Calculations on Mg3Pb3Cu4In4 (C2/m) with r2SCAN (remark: doubtful: it includes the strain energy of another functional's geometry) yield a mixing energy relative to Mg3Cu2In2 and Pb3Cu2In2 in the Cmmm structure of -15.78 meV/atom.
With PBEsol, we obtain for a cadmium-on-magnesium substitution in MgScIrPt (P4mm) (1 out of 8) a substitutional energy of 0.99 eV.
Calculations on Ba5SSe4 (Immm) with PBEsol (remark: doubtful) yield a CBM effective mass of 0.41 m_e.
With r2SCAN, we obtain for a free-standing 2D crystal of In4Se3S (remark: doubtful) a conduction band minimum below the vacuum level of 4.26 eV.
Calculations on an antimony-on-titanium substitution in Tl3TiOF5 (P1) (1 out of 4) with r2SCAN (remark: doubtful: two programs disagree under PBEsol) yield a substitutional energy of 7.31 eV.
With r2SCAN+SOC, we obtain for the KCrS2(10-10) surface (P-3m1) (slab thickness = 12.4 Å) an ionization potential of 4.13 eV.
Calculations on the MgY3Pd2CuAl2(010) surface (Amm2) (slab thickness = 18.5 Å) with r2SCAN yield a density of states within about 0.2 eV of the Fermi energy of 0.631 states/eV per atom.
With HSE06, we obtain for MgTiF6 (R-3) a computed widest band gap in the vicinity of the Fermi level of 6.942 eV and a computed gap between the highest occupied and lowest unoccupied levels of 6.942 eV.
With BEEF-vdW, we obtain for a fluorine-on-nitrogen substitution (site 6 of 6) in Hf4Zr3CN6 (Cm) (1 out of 18) a density of states within about 0.4 eV of the Fermi energy of 0.313 states/eV per atom.
With PBEsol, we obtain for the HfAs(001) surface (Cmcm) (slab thickness = 4.4 Å) a WF of 4.22 eV.
Calculations on a neutral missing nitrogen atom in BaPdN (P4_2/mmc) (24-atom cell, chemical potentials of the pure elements) with HSE06 (remark: doubtful: it includes the strain energy of another functional's geometry) yield a formation energy E_f of 1.04 eV.
With r2SCAN, we obtain for CsCuBr3 (I4/mmm) a mean atomic volume of 31.0 Å³/atom. As measured, CsCuBr3 (C2221) has a volume of 30.98 Å³/atom (diffraction).
Calculations on the (100) surface of Np (P4/nmm) (11.4 Å film) with HSE06 yield a computed E_gap of 0.00 eV. Experiment gives bulk Np (β, P4/nmm) a band gap of 0 eV (metallic, no gap).
Calculations on Y6NiBr10 (P-1) with HSE06 yield a lattice parameter a of 7.301 Å, a unit cell dimension b of 9.094 Å, a cell length c of 9.135 Å, a crystal density of 4.219 g/cm3, a mean distance to the closest neighbouring atom of 2.781 Å and a shortest nearest-neighbor distance of 2.600 Å.
With HSE06, we obtain for the ZrTiSn(10-10) surface (P-62m) (slab thickness = 19.3 Å) a computed E_gap of 0.00 eV.
Calculations on CdZnSiGeAs4 (I-4) with PET-OMat-S (machine-learned potential) yield a Debye temperature from elastic wave velocities of 290.9 K.
Calculations on Ca3Au6Si2Ge4 (Fmm2) with PBEsol yield a formation energy from the elements of -0.51 eV/atom.
Calculations on a tungsten-on-scandium substitution in YSc2Pt9 (P4/mmm) (1 out of 4) with HSE06 yield a density of states within about 0.4 eV of the Fermi energy of 0.387 states/eV per atom.
With LDA, we obtain for a neutral barium self-interstitial in Ba2Mg4GaSn3 (P-4m2) (calculated in a cell of 30 atoms) a density of states within about 0.4 eV of the Fermi energy of 0.262 states/eV per atom.
With PBEsol, we obtain for an iron-on-copper substitution in Y4RuCu2Zn (R-3m) (1 out of 8) a substitutional energy of 0.94 eV.
Calculations on the PtNiF2(11-20) surface (R-3m) (slab thickness = 4.2 Å) with r2SCAN+rVV10 yield a computed E_gap of 0.00 eV.
Calculations on the YZr4N4(001) surface (I4/m) (slab thickness = 4.5 Å) with PBEsol yield a WF of 2.48 eV.
With r2SCAN+D3(BJ), we obtain for CaOCl (C2/m) a mean atomic volume of 19.2 Å³/atom.
With r2SCAN, we obtain for a free-standing 2D crystal of NbReS4 (P-1) (1 ML) an ionization potential of 6.07 eV.